Task: estimate the r2SCAN result for CsTaH₆ (space group R3̄, #148).
Answer: volume 28 A^3/atom

Task: estimate the PBEsol result for GaVO4 (space group Cmcm) (-1.5% uniaxial strain along [100]).
Answer: volume 11 A^3/atom

Q: What does rMS-RPBEl give for Fe₅Ga₂Al (space group I4/mmm, #139) (ferromagnetically ordered) (remark: doubtful: it relaxed to a cell whose proportions differ from the given one's by over 8%)?
A: The volume is 12 A^3/atom.

Q: What does MACE-MPA-0 (machine-learned potential) give for Cu₂CdGeSe₂Te₂ (space group C2, #5) ((010) plane strained biaxially by -0.8%)?
A: The volume is 27 A^3/atom.

Task: estimate the SevenNet-l3i5 (machine-learned potential) result for Lu₂O (space group P3̄m1, #164).
Answer: volume 17 A^3/atom

Task: estimate the SevenNet-0 (machine-learned potential) result for Mg₂CdSn₂S₅ (space group R3m, #160).
Answer: volume 21 A^3/atom

Task: estimate the r2SCAN result for CuAgB₂Se₄ (space group I4̄, #82) ((001) plane strained biaxially by +1%).
Answer: volume 18 A^3/atom

Task: estimate the PET-OMAD-S (machine-learned potential) result for Pt₆GeSi₂ (space group Fmmm, #69).
Answer: volume 16 A^3/atom

Q: What does r2SCAN give for BaSrSc2F10 (space group C2)?
A: The volume is 18 A^3/atom.

Task: estimate the r2SCAN result for NiAuPd3Al (space group P-6m2).
Answer: volume 15 A^3/atom

Task: estimate the BEEF-vdW result for AlBN₂ (space group P6̄m2, #187) (remark: doubtful: it relaxed to a cell whose proportions differ from the given one's by over 8%).
Answer: volume 14 A^3/atom

Q: What does PBEsol give for AuIn₂ (space group Pnma, #62) ((010) plane strained biaxially by -2%)?
A: The volume is 22 A^3/atom.
In the lab, unstrained AuIn2 (Fm-3m) shows a volume of 22.91 Å³/atom (diffraction).

Q: What does PET-MAD-S 1.6+D3(BJ) (machine-learned potential) give for Rb₆GaBAs₄ (space group C2, #5)?
A: The volume is 37 A^3/atom.

Task: estimate the HSE06 result for CdHg₄SeTe₄ (space group Imm2, #44) ((001) plane strained biaxially by -3%).
Answer: volume 33 A^3/atom

Task: estimate the PBEsol result for Ba₂AlSbO₆ (space group Fm3̄m, #225).
Answer: volume 13 A^3/atom

Task: estimate the HSE06 result for BaSrAgBi (space group F4̄3m, #216) ((111) plane strained biaxially by +1%).
Answer: volume 36 A^3/atom